Ge3C (space group P-3m1) by HSE06 → average volume per atom 17.1 Å3/atom
VGa3O7 (space group R3m), +2% biaxial strain in the (11-20) plane by GFN1-xTB (tight binding) → average volume per atom 12.1 Å3/atom
orthorhombic perovskite NbKO3, +1.6% biaxial strain in the (010) plane, other dimensions held by r2SCAN (remark: without LO-TO splitting) → highest optical phonon frequency at Γ 614 1/cm [lab value: unstrained NbKO3 (orthorhombic perovskite, Amm2): highest zone-centre phonon 600 cm⁻¹ (ceramic, 300 K, Raman)]
AgMgRbTe2 (space group I-4m2), +0.5% uniaxial strain along [001] by SCAN → computed Eg (direct) 1.942 eV
Ni4RhFe (space group Amm2) by LDA → density of states within about 0.2 eV of the Fermi energy 1.125 states/eV per atom, degree of spin polarisation around EF -36.64 %, max. atomic spin moment ms 2.691 Bohr magnetons
InF3 (space group R-3c) by LDA (remark: doubtful: it relaxed to a cell whose proportions differ from the given one's by over 8%) → average volume per atom 13.1 Å3/atom [lab value: volume 15.19 Å³/atom (diffraction)]
RuNiP (space group P-62m) by PBEsol+DMFT → max. long-lived d moment (PM state) 0.178 Bohr magnetons, largest equal-time local magnetic moment of any d shell 1.507 Bohr magnetons, quasiparticle mass enhancement 1.231
HfTi2S5Se (space group P3m1) by HSE06+D3(BJ) (remark: doubtful) → computed VBM–CBM gap 0.20 eV
Sn5STe4 (space group R-3m) by r2SCAN+rVV10 (remark: doubtful: it includes the strain energy of another functional's geometry) → formation energy per atom -0.31 eV per atom
Hf2NbTe2 (space group I4/mmm) by HSE06+D3(BJ) → lowest zone-center optical phonon frequency (negative if imaginary) 62.49 1/cm
Ag5W (space group R32) by EAM (force field) → average volume per atom 17.3 Å3/atom
SnZnAgRu (space group F-43m) by HSE06 (remark: doubtful: differences from other cells or methods may come from unequal k-meshes, smearings or other settings) → lowest zone-center optical phonon frequency (negative if imaginary) 104.0 1/cm